Simulation summary

[r²SCAN+U] RbLuCoO3 (Cmcm): V/N = 17 Å3/atom
[r²SCAN+rVV10] CaInBi (Pnma): V/N = 31 Å3/atom
[r2SCAN] CrRh12Zn3 (P4/mmm): V/N = 14 Å3/atom
[r2SCAN] Y3MgRh4 (R-3m): V/N = 19 Å3/atom
[r2SCAN] Cu8GaAl2 (C2/m): V/N = 12 Å3/atom
[r²SCAN+rVV10] KPaTe2Cl (P21/m): V/N = 37 Å3/atom
[r2SCAN] SrNi3 (Cmcm): V/N = 18 Å3/atom
[r2SCAN] La3In2Ga2 (C2/m): V/N = 29 Å3/atom
[r2SCAN] Ti2VGe2 (P4/mbm): V/N = 15 Å3/atom
[r2SCAN] Pd12AuSn3 (P4/mmm): V/N = 16 Å3/atom
[r2SCAN] MnAu4 (I4/mmm): V/N = 17 Å3/atom
[r2SCAN] V6MnFe (P4/mmm): V/N = 13 Å3/atom
[r²SCAN+U] NaInNpBr6 (P-31c): V/N = 37 Å3/atom
[r²SCAN+U] cubic Co3O4: V/N = 9 Å3/atom [measured: volume 9.43 Å³/atom (301 K, diffraction)]
[r²SCAN+rVV10] C12H14Cl6N2Pu (P-1): V/N = 13 Å3/atom
[r2SCAN] CdReO4Cl (C2/m): V/N = 21 Å3/atom
[r2SCAN] Er2Au2In (P4/mbm): V/N = 23 Å3/atom
[r2SCAN] V2Co3Ni (Cmmm): V/N = 11 Å3/atom
[r²SCAN+U] Fr2NaFeF6 (Fm-3m): V/N = 17 Å3/atom
[r2SCAN] Mg3Co2Al7 (C2/c): V/N = 17 Å3/atom
[r2SCAN] Zr2Rh3Zn2 (C2/m): V/N = 16 Å3/atom
[r²SCAN+rVV10] CaPbBr4 (P2/m): V/N = 34 Å3/atom
[r2SCAN] Ba3Pb2(BO3)3Cl (C2221): V/N = 17 Å3/atom [measured: volume 16.68 Å³/atom (296 K, diffraction)]
[r2SCAN] CeEuNi2Sn4 (Amm2): V/N = 23 Å3/atom